{"formula": "MgCd3O4", "sg": "P-43m", "case": "+0.75% strain applied along the [110] axis", "xc": "HSE12", "calculated band gap [eV]": 2.2}
{"formula": "SbRh3", "sg": "Pm-3m", "case": "at the lattice parameters of VRh3", "xc": "HSE06", "calculated band gap [eV]": 0.0}
{"formula": "monoclinic AlGaO3", "sg": "C2/m", "measured": "AlGaO3 (alloy, R-3c): band gap = 6.45 eV (film, XPS energy-loss onset)", "xc": "GLLB-SC", "calculated band gap [eV]": 6.1}
{"formula": "K2Al2SeS3", "sg": "P1", "xc": "r2SCAN", "calculated band gap [eV]": 3.7}
{"formula": "CsNaSe", "sg": "P-6m2", "case": "on the lattice of CsNaS", "xc": "HSE06", "calculated band gap [eV]": 2.8}
{"formula": "Ga2AlB2As5", "sg": "Cm", "xc": "B3LYP", "calculated band gap [eV]": 1.8}
{"formula": "AgSr2LaSe4", "sg": "P2/m", "xc": "HISS", "calculated band gap [eV]": 2.1}
{"formula": "CaFe2Si2", "sg": "I4/mmm", "xc": "SCAN+rVV10", "calculated band gap [eV]": 0.0}
{"formula": "Li2InCl3", "sg": "Immm", "xc": "HSE06", "calculated band gap [eV]": 3.7}
{"formula": "HgIn4As4Se", "sg": "R3m", "case": "at the lattice parameters of HgIn4As4S", "xc": "HISS", "calculated band gap [eV]": 0.8}
{"formula": "PtCoO2 delafossite", "case": "at 5 GPa", "measured": "PtCoO2 (delafossite 3R, R-3m) at ambient pressure: band gap = 0 eV (metallic, no gap)", "xc": "LDA", "calculated band gap [eV]": 0.0}
{"formula": "CdGaSbTe", "sg": "R3m", "xc": "B3PW91", "calculated band gap [eV]": 0.9}
{"formula": "AgAuS", "sg": "P21/m", "xc": "HSE06", "calculated band gap [eV]": 1.4}
{"formula": "L12 trinickel silicide", "measured": "band gap = 0 eV (metallic, no gap)", "xc": "HSE06", "calculated band gap [eV]": 0.0}
{"formula": "NbMoSe3Te", "sg": "P3m1", "case": "(0001) in-plane biaxial strain of -3%, no out-of-plane cell relaxation", "xc": "HSE06+D3(BJ)", "calculated band gap [eV]": 0.0}
{"formula": "SrScZn2Ga2", "sg": "P-3m1", "xc": "PBEsol", "calculated band gap [eV]": 0.0}
{"formula": "Ag2PbZrS2Se2", "sg": "C2", "xc": "HSE06", "remark": "doubtful: it relaxed to a cell whose proportions differ from the given one's by over 8%", "calculated band gap [eV]": 1.7}
{"formula": "Ba2ZnTeO6", "sg": "Fm-3m", "measured": "Ba2ZnTeO6 (12-layer polytype, R-3m): band gap = 3.52 eV (powder, UV-visible absorption)", "xc": "HSE06", "calculated band gap [eV]": 2.6}
{"formula": "SrIrZn2", "sg": "R3m", "case": "ε_biax = -4.5% in the (0001) plane", "xc": "r2SCAN", "calculated band gap [eV]": 0.0}
{"formula": "Sc2O2Se", "sg": "P-3m1", "xc": "sX-LDA", "calculated band gap [eV]": 1.9}
{"formula": "LaHgAsO", "sg": "P4/nmm", "xc": "r2SCAN", "calculated band gap [eV]": 0.4}
{"formula": "KNa2TlBr2Cl2", "sg": "P2/m", "xc": "HSE06", "calculated band gap [eV]": 4.5}
{"formula": "Hf2CuPdAl2", "sg": "C2/m", "xc": "HISS", "calculated band gap [eV]": 0.0}
{"formula": "GaB2N2P", "sg": "I-4m2", "xc": "WC", "calculated band gap [eV]": 0.9}